Simulation summary

Within PET-OMat-S+D3(BJ) (machine-learned potential), LiNbRuPb [F-43m, No. 216] is found to have a longitudinal sound speed in the polycrystalline material of 4.738 km/s, a polycrystalline shear wave velocity of 2.405 km/s and a θ_D from elastic constants of 318.5 K.
C3H5AuFN [P21/m] was studied in r2SCAN+D3(BJ) (remark: doubtful), where its hole effective mass (harmonic mean over directions) equals 2.138 m_e.
Within r2SCAN, thortveitite-type zinc diphosphate is found to have a conduction-band effective mass of 0.43 m_e.
Within r2SCAN+D3(BJ)+SOC, C2Br3N [P2_1/c, No. 14] (pressure: 1.5 GPa) is found to have a volume of 22.9 Å³/atom.
Within r2SCAN, Ti4GaAlN2 [P-6m2, No. 187] is found to have a DOS near E_F (about ±0.2 eV) of 0.421 states/eV per atom.
Zn2TaN3 [C2/m, No. 12] was studied in PBEsol, where its enthalpy of formation equals -0.40 eV atom⁻¹.
Within LDA, CaGaAsO [P63mc] is found to have a calculated minimum direct band gap of 1.416 eV.
Within MACE-MPA-0 (machine-learned potential), TiAlTa2O8 [P2] (remark: without LO-TO splitting) is found to have a highest optical phonon frequency at Γ of 726 cm⁻¹.
Within PBEsol, NiCr2S4 [Fd-3m] (remark: doubtful) is found to have a volume of 15.5 Å³/atom.
Within HSE06+D3, C18Br2F10N2S2 [P2_1/c, No. 14] (pressure: 8 GPa) is found to have a volume of 11.1 Å³/atom. In the lab, C18Br2F10N2S2 (P21/c) at ambient pressure shows a volume of 14.10 Å³/atom (110 K, diffraction).
Ta2Au [C2/m] was studied in r2SCAN, where its θ_D from elastic constants equals 243.9 K.
YbNi2Ge2 [I4/mmm, No. 139] (+3% strain along the [001] axis, no transverse cell relaxation) was studied in r2SCAN, where its DOS near E_F (about ±0.2 eV) equals 0.610 states/eV per atom, its total energy per atom referenced to zero strain equals 6.886 meV/atom and its σ (uniaxial, tension positive) equals 4.542 GPa.
Within GLLB-SC, RbKCl2F12 [R-3, No. 148] is found to have a calculated minimum direct band gap of 5.291 eV.
nitrogen (N) [P4_2/mnm, No. 136] was studied in r2SCAN+D3(BJ), where its unit-cell parameter a equals 3.904 Å and its mass density equals 1.220 g/cc. As measured, N2 (solid) has a density of 1.03 g/cm³.
Within LDA, Rh2CuNiAl2 [Cmmm, No. 65] (remark: doubtful: it includes the strain energy of another functional's geometry) is found to have an enthalpy of formation of -0.24 eV atom⁻¹.
MnPt2Ga [Fm-3m, No. 225] was studied in rSCAN, where its DOS near E_F (about ±0.2 eV) equals 0.439 states/eV per atom, its Fermi-surface average of v_F equals 7.651 10⁵ m/s, its spin polarisation of the electronic states near the Fermi level equals -16.44 % and its highest spin moment of any atom equals 3.914 μB.
SrSc2TiO6 [P4/mmm, No. 123] was studied in HSEsol, where its calculated minimum direct band gap equals 1.134 eV.
lithium tantalate (LiTaO3) [Pnma, No. 62] (pressure: 3 GPa) was studied in r2SCAN, where its conduction-band effective mass equals 1.12 m_e.
CsNbS2 [P-6m2] was studied in r2SCAN, where its enthalpy of formation equals -1.30 eV atom⁻¹.
Within r2SCAN0, ScGa2AlN4 [Pm, No. 6] (shear strain of +2.25% between the [100] and [010] directions) is found to have a calculated bandgap of 4.98 eV.
Within r2SCAN, CGe14Si [P3m1, No. 156] is found to have an enthalpy of formation of 0.19 eV atom⁻¹.
Within PBEsol, Cd5SSeTe3 [R3m] (+3% biaxial strain in the (0001) plane) is found to have a volume of 32.1 Å³/atom.
CoZr4N5 [I4/m, No. 87] was studied in MS0 (remark: not the ground state; doubtful: it includes the strain energy of another functional's geometry), where its enthalpy of formation equals -1.50 eV atom⁻¹.
Au4CuIn4 [I-42m, No. 121] was studied in r2SCAN (remark: doubtful: this method may have relaxed the cell to another structure than the given one), where its DOS near E_F (about ±0.2 eV) equals 0.305 states/eV per atom.
In2S2Te [Immm] was studied in SevenNet-l3i5 (machine-learned potential), where its G_Hill equals 16.62 GPa, its E_Hill equals 42.96 GPa, its Poisson's ratio (Voigt–Reuss–Hill average) equals 0.292, its longitudinal sound speed in the polycrystalline material equals 3.410 km/s, its polycrystalline shear wave velocity equals 1.847 km/s and its θ_D from elastic constants equals 200.4 K.
In5P3Sb2 [Imm2, No. 44] (biaxially strained by +4.5% in the (001) plane) was studied in r2SCAN, where its total energy per atom referenced to zero strain equals 25.75 meV/atom and its average in-plane normal stress (+ tensile, − compressive) equals 3.008 GPa.
H2V2O5 [C2/m, No. 12] (biaxially strained by -2.4% in the (001) plane) was studied in PBEsol+DMFT, where its calculated bandgap equals 0.00 eV. In the lab, H2V2O5 (C2/m) shows an optical gap of 1.2 eV (nanostructure, absorption onset from reflectance).
Within PBEsol, spinel MgV2O4 (remark: not the ground state) is found to have a c44 of 70.84 GPa, a highest spin moment of any atom of 1.699 μB, a Poisson's ratio (Voigt–Reuss–Hill average) of 0.372, a longitudinal sound speed in the polycrystalline material of 7.441 km/s, a polycrystalline shear wave velocity of 3.362 km/s and a θ_D from elastic constants of 517.2 K. When it is measured, the ordered moment is 0.47 μB (for V, the component along c, at a low temperature, by neutron diffraction, on a single crystal).
Within PBEsol, Ga2Al4P3As3 [Pm, No. 6] ((001) plane strained biaxially by -1.5%, remaining dimensions unchanged) is found to have a hole effective mass (harmonic mean over directions) of 0.258 m_e, a total energy per atom referenced to zero strain of 6.213 meV/atom and an average in-plane normal stress (+ tensile, − compressive) of -3.105 GPa.
tetragonal BaTiO3 [P4mm] (+3.6% shear strain between [100] and [001]) was studied in MN15, where its calculated minimum direct band gap equals 5.647 eV and its median optical transition energy equals 10.77 eV. Experimentally, unstrained BaTiO3 (tetragonal, P4mm) has a smallest direct gap of 3.05 eV (single crystal, 298 K, from k^2 extrapolation, optical absorption edge).
HgPbTe2 [P6_3mc, No. 186] was studied in LDA, where its hole effective mass (harmonic mean over directions) equals 0.378 m_e.
Within PBEsol, Ba2I3Br [P-3m1] (remark: doubtful: two programs disagree under PBEsol) is found to have a conduction-band effective mass of 0.40 m_e.